First-principles data

monoclinic Sr₂YNbO₆ (strontium yttrium niobate) (space group C2/m) (using the Sr₂ScNbO₆ cell parameters) was studied in HSE06, where its calculated min. direct gap equals 5.148 eV. Measurements on unstrained Sr2YNbO6 (P21/c) find a band gap of 3.9 eV (powder, diffuse reflectance). InAl2P3 (space group Imm2) (at 2 GPa) was studied in DD-RSH-CAM, where its calculated min. direct gap equals 2.353 eV. rhombohedral beryllium zinc sulfide (BeZn₃S₄) (space group R3m) (+2.4% strain along the [11̄00] axis, no transverse cell relaxation) was studied in PBE0, where its calculated min. direct gap equals 4.356 eV. Within r2SCAN, NaBiS2 (space group I41/amd) is found to have a calculated min. direct gap of 1.247 eV. In the lab, NaBiS2 (alloy, Fm-3m) shows a band gap of 1.4 eV (nanostructure, optical absorption). Within mBJ, SrB2Se4 (space group Cccm) (on the lattice of SrB2S4) is found to have a calculated min. direct gap of 2.090 eV. zinc orthosilicate-V was studied in r2SCAN+D3(BJ), where its calculated min. direct gap equals 3.138 eV. When Zn2SiO4 (willemite, R-3) is measured, the band gap is 5.4 eV. Within HSE06, rhombohedral ordered Cd₀.₅Zn₀.₅S (space group R3m) ([0001] axis strained uniaxially by -0.8%) is found to have a calculated min. direct gap of 2.477 eV. rhombohedral AlIn₄PAs₄ (space group R3m) ([112̄0] axis strained uniaxially by -3%) was studied in HSE06, where its calculated min. direct gap equals 0.819 eV, its energy relative to the unstrained structure equals 7.108 meV per atom and its uniaxial stress σ (positive in tension) equals -2.859 GPa. Within HSE06, rhombohedral rhodium aluminum sulfide (RhAl₃S₆) (space group R3̄) ([0001] axis strained uniaxially by +0.8%) is found to have a calculated min. direct gap of 2.176 eV. tetragonal Li₂Te (dilithium telluride) (space group P4/nmm) was studied in PBEsol, where its calculated min. direct gap equals 2.313 eV. trigonal hafnium platinum sulfide (HfPtS₄) (space group P3̄m1) (using the HfZrS₄ cell parameters) was studied in LDA, where its calculated min. direct gap equals 1.244 eV. rhombohedral LiInO₂ (lithium indate) (space group R3̄m) was studied in HSE06, where its calculated min. direct gap equals 4.128 eV.